When TlSbF6 in R-3 is calculated with r2SCAN, the me* is 1.00 m_e.
We ran PBEsol on Ru2CoPt4Ti in P4/mmm (remark: not the ground state) and found that its average volume per atom is 14.0 Å³ per atom.
When ordered Cs2Rb2Zn0.5Hg0.5Bi2 in C2/m is calculated with r2SCAN (remark: doubtful), the hole effective mass (harmonic mean over directions) is 1.266 m_e.
When HfSSe in C2/m (under an applied pressure of 6 GPa) is calculated with HSE06+D3(BJ), the theoretical E_gap is 0.74 eV.
When Pd5MnSi in P4/mmm is calculated with PBEsol, the wavenumber of the lowest-lying optical phonon at the Brillouin zone centre (negative if imaginary) is 94.91 1/cm.
When Mg2PbSe2Te in P3m1 is calculated with LDA, the me* is 0.24 m_e.
We ran SCAN on HfTi3Sn2 in P-3m1 (remark: doubtful: it includes the strain energy of another functional's geometry) and found that its ΔHf is -0.36 eV per atom.
When AlGaPt2Sr in I-4m2 is calculated with MACE-MPA-0 (machine-learned potential), the ΔHf is -0.92 eV per atom.
When RbGeCl3 in Pmn21 is calculated with HSE06, the theoretical E_gap is 4.25 eV. When RbGeCl3 (P21/m) is measured, the optical gap is 3.9 eV (powder, UV-visible absorption edge).
When Y2ZnSnO6 in C2/m is calculated with r2SCAN, the onset energy of strong light absorption (abs. coeff. 10/μm) is 5.009 eV, the R at 589 nm is 12.13 %, the index of refraction at 589 nm is 2.069, the optical constant k at λ = 589 nm is 0.000, the index of refraction at 193 nm is 2.701 and the optical constant k at λ = 193 nm is 0.834.
When CSe2 in P42/mnm (at a pressure of 4 GPa, P41212 starting geometry) is calculated with r2SCAN+rVV10, the calculated density is 4.014 g/cc, the ⟨dNN⟩ is 1.686 Å and the min. NN distance for C is 1.686 Å.
We ran LDA on NiAs-type BaO in P63/mmc (-2% biaxial strain in the (10-10) plane) and found that its average volume per atom is 19.1 Å³ per atom.